- Hf4Ga2BC [R3m], 2 + 2 superlattice: r²SCAN E_form -0.64 eV per atom
- Sc4Ag2MgCu [C2/m], 2 + 2 superlattice: rMS-RPBEl (remark: doubtful: it includes the strain energy of another functional's geometry) E_form -0.23 eV per atom
- Cd2C3 [C2/m, no. 12]: PET-OMat-S (machine-learned potential) (remark: doubtful) E_form 0.78 eV per atom
- TaNbN2 [Pmm2], 2 + 2 superlattice: SCAN+rVV10 (remark: doubtful: it includes the strain energy of another functional's geometry) E_form -1.39 eV per atom
- Ta4MoWFe2 [P4/mmm, no. 123], superlattice with 2/2 periodicity: r²SCAN (remark: doubtful) E_form -0.07 eV per atom
- Mg2LiY [P4/mmm], 3 + 3 superlattice: r²SCAN E_form -0.07 eV per atom
- HfZrTi2Te8 [P2_1/m, no. 11], superlattice with 2/2 periodicity: HSE06+D3(BJ) (remark: doubtful: it includes the strain energy of another functional's geometry) E_form -0.88 eV per atom
- NbMoW6 [Pmmn, no. 59], superlattice with 2/2 periodicity: HSE E_form -0.04 eV per atom
- IrGe [P6_3/mmc, no. 194]: SOGGA (remark: doubtful: it includes the strain energy of another functional's geometry) E_form -0.27 eV per atom [measured: IrGe (Pnma): formation enthalpy = -66.21 kJ/mol (direct synthesis calorimetry)]
- W2B [I4/mcm, no. 140]: r2SCAN+SOC E_form -0.26 eV per atom [measured: formation enthalpy = -66.9 kJ/mol, or -0.231 eV/atom (tetragonal, 298 K)]
- TiAu2 [P6/mmm, no. 191]: GGA-PBEsol E_form -0.36 eV per atom
- Sr2OTe [P4/nmm, no. 129]: AM05 (remark: doubtful: it includes the strain energy of another functional's geometry) E_form -2.21 eV per atom
- Hf2Zr2MnFe3 [P4mm, no. 99], superlattice with 2/2 periodicity: MACE-MPA-0 (machine-learned potential) E_form -0.23 eV per atom
- NaLaNiCuAs2 [P3m1], 1 + 1 superlattice: r2SCAN+rVV10 E_form -0.75 eV per atom
- MoRuCo [P63/mmc]: r2SCAN-L (remark: doubtful: it includes the strain energy of another functional's geometry) E_form 0.03 eV per atom
- Ti2Pb [Cmcm, no. 63]: LAK (remark: doubtful: it includes the strain energy of another functional's geometry) E_form 0.09 eV per atom